Crystal, Symmetry, System, expt., Functional, Remark, Result
Ag4Ni3O8, C2/m, -, -, r2SCAN+U, -, modulus of rigidity 42 GPa; Young modulus 114 GPa
Cs2BiSb, P21, temperature: 300, -, r2SCAN+rVV10, -, "lattice thermal conductivity along the most conductive direction at room temperature (BTE, r2SCAN) 0.36 W/(m K); isotropic average of the lattice thermal conductivity tensor at room temperature without isotopic disorder (phonon Boltzmann equation, r2SCAN meta-GGA) 0.25 W/(m K); r2SCAN BTE 4ph share of heat-carrying phonon scattering at room temperature 13.0 %; thermal-conductivity-weighted median phonon mean free path at room temperature from r2SCAN BTE calculations 7.3 nm; r2SCAN phonon thermal conductivity in the a direction at room temperature from Boltzmann transport theory 0.19 W/(m K); b-axis κl at room temperature obtained by solving the BTE with the r²SCAN functional 0.36 W/(m K)"
BaSiO3, P212121, -, "density = 4.399 g/cm³ (orthorhombic, 298 K)", r2SCAN0, -, calculated smallest direct gap 7.64 eV; volumetric mass density 4.46 g/cm³; energy relative to competing phases 17 meV/atom
NbVO5(001) surface, P4, -, -, r2SCAN+rVV10, may be polar, surface energy γ 0.81 J m⁻²
Cs(OF2)(PF6), P21/m, element: O, -, BSE on r2SCAN, -, E_CBM − E_peak for the first O K-edge XANES peak (BSE) 9.1 eV; X-ray linear dichroism (XLD) at the oxygen K edge 24.29 Mb
AlSi4C4N, R3m, -, -, "HSE06 with spin-orbit coupling where it matters, over all directions", -, effective mass of electrons 0.46 m_e
Na3MgHgSbO6, C2, -, -, DFT (r2SCAN), -, modulus of rigidity 49 GPa; Young modulus 125 GPa
SnBi3Sb6, R-3m, -, -, r2SCAN+rVV10, -, modulus of rigidity 19 GPa; Young modulus 48 GPa
α-V2O5, -, -, "optical gap = 2.31 eV (powder, diffuse reflectance)", DD-RSH-CAM, -, calculated energy band gap 4.61 eV
CuHgZnInTe4, I-4, -, -, hybrid DFT (HSE06), -, calculated smallest direct gap 0.99 eV
Na2LaAg(BO3)2, P21/c, temperature: 800, -, "PET-MAD corrected by r2SCAN, by classical dynamics", -, average coefficient of linear thermal expansion between 300 K and 800 K from MD simulations using a DFT-corrected machine-learning potential 20.6 10⁻⁶/K
BaLa2PtO5, P4/mbm, -, volume = 15.73 Å³/atom (diffraction), DFT (r2SCAN), -, V/N 15.8 Å³/atom